crystal; symmetry; theory; result; experiment
potassium mercury indium oxide (KHg2InO4); #12; r2SCAN; calculated smallest direct band-gap energy Eg,dir 1.82 eV; -
NbO2Cl; Ama2; optB86b-vdW; calculated smallest direct band-gap energy Eg,dir 2.64 eV; -
Rb2Cu2TiSe4; C222; r2SCAN+rVV10; calculated smallest direct band-gap energy Eg,dir 1.77 eV; -
potassium platinum hydride (K2PtH2); #43; r2SCAN; calculated smallest direct band-gap energy Eg,dir 2.25 eV; -
tantalum niobium oxide (TaNbO5); #139; HSE06; calculated smallest direct band-gap energy Eg,dir 3.12 eV; -
yttrium zinc nitride (YZn3N3); #176; HSE06; "calculated smallest direct band-gap energy Eg,dir 1.50 eV; calculated density 5.54 g/cm3; E_compound − E_competing phases 57 meV atom⁻¹"; -
NaScTi2O6; Pmn21; HSE06; "calculated smallest direct band-gap energy Eg,dir 4.24 eV; calculated density 4.18 g/cm3; E_compound − E_competing phases 36 meV atom⁻¹"; -
La4PoO4Se; #123; HSE06; calculated smallest direct band-gap energy Eg,dir 2.44 eV; -
copper zinc silicon selenide; #82; HSE06; "calculated smallest direct band-gap energy Eg,dir 1.97 eV; calculated density 5.17 g/cm3; E_compound − E_competing phases -19 meV atom⁻¹"; Cu2ZnSiSe4 (wurtz-stannite, Pmn21): smallest direct gap 2.35 eV (300 K), density 5.242 g/cm³ (300 K, X-ray)
sodium aluminum telluride (NaAlTe2); #140; PBE; calculated smallest direct band-gap energy Eg,dir 1.30 eV; -
thallium(I) tellurite; #143; r2SCAN; calculated smallest direct band-gap energy Eg,dir 2.77 eV; -
Cd3UO6; P21/c; HSE06; "calculated smallest direct band-gap energy Eg,dir 3.58 eV; calculated Eg^SOC 3.31 eV"; -
Ag3TeI; #7; HSE06; calculated smallest direct band-gap energy Eg,dir 1.81 eV; -
sodium hexafluorophosphate; #148; r2SCAN; calculated smallest direct band-gap energy Eg,dir 8.20 eV; -
VReO6; R3; HSE06; calculated smallest direct band-gap energy Eg,dir 3.45 eV; -
calcium cadmium phosphide (CaCd2P2); #164; HSE06; calculated smallest direct band-gap energy Eg,dir 1.65 eV; band gap 1.58 eV (powder, photoluminescence)
ordered SrSe0.5S0.5; #166; HSE06; "calculated smallest direct band-gap energy Eg,dir 3.76 eV; calculated density 4.08 g/cm3; E_compound − E_competing phases 6 meV atom⁻¹"; -
calcium magnesium phosphide (Ca5MgP4); #62; r2SCAN+rVV10; calculated smallest direct band-gap energy Eg,dir 1.53 eV; -
copper monochloride; #216; B3LYP; "calculated smallest direct band-gap energy Eg,dir 2.57 eV; calculated density 3.86 g/cm3"; band gap 3.4 eV (0 K), density 4.14 g/cm³ (nantokite, measured specific gravity)
vanadium antimonate; #15; r2SCAN+rVV10; calculated smallest direct band-gap energy Eg,dir 2.06 eV; -
SrZrN2; R-3m; HSE06; calculated smallest direct band-gap energy Eg,dir 1.72 eV; -
NaSb3O4I2; P1; HSE06; calculated smallest direct band-gap energy Eg,dir 3.05 eV; -
ordered BiTa0.5Nb0.5O4; #5; HSE06; calculated smallest direct band-gap energy Eg,dir 3.89 eV; -
barium magnesium chloride (Ba2MgCl6); #225; r2SCAN; calculated smallest direct band-gap energy Eg,dir 4.82 eV; -